DFT results

Formula; Symmetry; experimental value; Theory; Volume [Å³/atom]
monoclinic Nb2 Pt5 Rh5; C2/m; -; r²SCAN; 14.9
monoclinic Bi1 O9 Pu2 Rb3; C2; -; r2SCAN+U; 17.0
Ta2Nb5Fe; Pbam; -; r²SCAN; 17.2
Cs3AmO2Cl4; C2/c; -; r2SCAN+rVV10; 31.0
monoclinic Ce2 Na3 Pb1 S6; C2/m; -; r²SCAN; 24.5
monoclinic Al1 Cu2 Zn8; C2/m; -; r²SCAN; 13.7
rhombohedral Ag3 As1 Se3; R3c; volume 23.06 Å³/atom (diffraction); r²SCAN; 24.0
FeCo2InN; P4/mmm; -; r²SCAN; 11.4
cubic Au1 Co2 Te4; Fd3̄m; -; r²SCAN; 23.2
cubic Co28 Ni1; I4̄3m; -; r²SCAN; 10.9
tetragonal Br5 Cl2 Cs3 Tl2; I4/mmm; -; r2SCAN+rVV10; 38.7
HfTiNi2; P21/m; -; r²SCAN; 14.8
orthorhombic Co1 Pt5 Rh2; Fmmm; -; r²SCAN; 14.6
orthorhombic Mg5 Nb1 Rh6; Cmmm; -; r²SCAN; 14.9
triclinic C₁₄H₁₈CuMo₄N₁₀O₁₃; P1̄; -; r2SCAN+rVV10; 10.1
hexagonal Ba1 Ge1 O3; P6̄2m; -; r²SCAN; 18.0